Computed values

## TiSnO4 in Cm
r2SCAN results
G: 99.2 GPa
elastic modulus (E): 255 GPa
Poisson's ratio σ: 0.29
calculated density: 5.64 g/cm^3
incompressibility K: 191 GPa
universal anisotropy index A^U: 1.3

## PtZnAl$_{2}$ in Cmcm, #63
r2SCAN results
G: 47.5 GPa
elastic modulus (E): 124 GPa
Poisson's ratio σ: 0.30
calculated density: 8.37 g/cm^3
incompressibility K: 81.3 GPa
universal anisotropy index A^U: 5.0

## MnCr$_{2}$Se$_{4}$ in C2/m, #12
r2SCAN results
G: 36.2 GPa
elastic modulus (E): 90.9 GPa
Poisson's ratio σ: 0.26
calculated density: 5.50 g/cm^3
incompressibility K: 61.1 GPa
universal anisotropy index A^U: 0.31

## CePt$_{4}$In in F$\bar{4}$3m, #216
r2SCAN results
G: 67.3 GPa
elastic modulus (E): 179 GPa
Poisson's ratio σ: 0.33
calculated density: 15.5 g/cm^3
incompressibility K: 178 GPa
universal anisotropy index A^U: 0.28

## C$_{8}$H$_{13}$Br$_{2}$NO$_{4}$ in P2$_{1}$, #4
r²SCAN+rVV10 results
G: 5.9 GPa
elastic modulus (E): 15.3 GPa
Poisson's ratio σ: 0.28
calculated density: 2.08 g/cm^3
incompressibility K: 11.5 GPa
universal anisotropy index A^U: 0.40

## Ni$_{7}$Al in Fm$\bar{3}$m, #225
r2SCAN results
G: 97.9 GPa
elastic modulus (E): 252 GPa
Poisson's ratio σ: 0.29
calculated density: 8.45 g/cm^3
incompressibility K: 195 GPa
universal anisotropy index A^U: 1.1

## ordered AgBSe$_{1.5}$S$_{0.5}$ in C2, #5
r2SCAN results
G: 22.1 GPa
elastic modulus (E): 60.8 GPa
Poisson's ratio σ: 0.37
calculated density: 5.75 g/cm^3
incompressibility K: 78.4 GPa
universal anisotropy index A^U: 1.3

## Li$_{7}$Sn$_{3}$ in P2$_{1}$/m, #11
r2SCAN results
G: 25.6 GPa
elastic modulus (E): 60.7 GPa
Poisson's ratio σ: 0.18
calculated density: 3.69 g/cm^3
incompressibility K: 32.0 GPa
universal anisotropy index A^U: 2.8
experiment: density 3.72 g/cm³ (monoclinic, directly measured density)

## Mn$_{3}$Pd$_{12}$Ge in P4/mmm, #123
r2SCAN results
G: 50.3 GPa
elastic modulus (E): 137 GPa
Poisson's ratio σ: 0.36
calculated density: 10.6 g/cm^3
incompressibility K: 165 GPa
universal anisotropy index A^U: 1.6

## Ni$_{9}$Al$_{3}$C in P4/mmm, #123
r2SCAN results
G: 87.7 GPa
elastic modulus (E): 230 GPa
Poisson's ratio σ: 0.31
calculated density: 7.37 g/cm^3
incompressibility K: 203 GPa
universal anisotropy index A^U: 0.53

## LiGdPtSn in F$\bar{4}$3m, #216
r2SCAN results
G: 52.1 GPa
elastic modulus (E): 133 GPa
Poisson's ratio σ: 0.28
calculated density: 10.4 g/cm^3
incompressibility K: 99.6 GPa
universal anisotropy index A^U: 0.37

## TiNb$_{2}$Mo in Fm$\bar{3}$m, #225
r2SCAN results
G: 39.8 GPa
elastic modulus (E): 111 GPa
Poisson's ratio σ: 0.39
calculated density: 8.03 g/cm^3
incompressibility K: 173 GPa
universal anisotropy index A^U: 0.92

## PdTe2 in Pnma
r²SCAN+rVV10 results
G: 28.7 GPa
elastic modulus (E): 75.7 GPa
Poisson's ratio σ: 0.32
calculated density: 8.05 g/cm^3
incompressibility K: 68.8 GPa
universal anisotropy index A^U: 0.19
experiment: PdTe2 (Cd(OH)2 (C6) type, P-3m1): density 8.33 g/cm³ (single crystal, pycnometry); PdTe2 (trigonal CdI2 type, P-3m1): bulk modulus 102 GPa (high-pressure X-ray diffraction)

## CaLa$_{2}$Ga$_{6}$ in P6/mmm, #191
r2SCAN results
G: 50.8 GPa
elastic modulus (E): 121 GPa
Poisson's ratio σ: 0.19
calculated density: 5.75 g/cm^3
incompressibility K: 64.6 GPa
universal anisotropy index A^U: 0.12

## USb in Pm$\bar{3}$m, #221
r²SCAN+rVV10 results
G: 34.5 GPa
elastic modulus (E): 91.5 GPa
Poisson's ratio σ: 0.32
calculated density: 11.4 g/cm^3
incompressibility K: 86.7 GPa
universal anisotropy index A^U: 0.00
experiment: bulk modulus 84 GPa (8-coordinate, high-pressure phase); USb (NaCl type, Fm-3m): density 9.98 g/cm³

## La$_{2}$AuO$_{4}$ in Cmce, #64
r2SCAN results
G: 27.3 GPa
elastic modulus (E): 76.3 GPa
Poisson's ratio σ: 0.40
calculated density: 8.14 g/cm^3
incompressibility K: 117 GPa
universal anisotropy index A^U: 6.2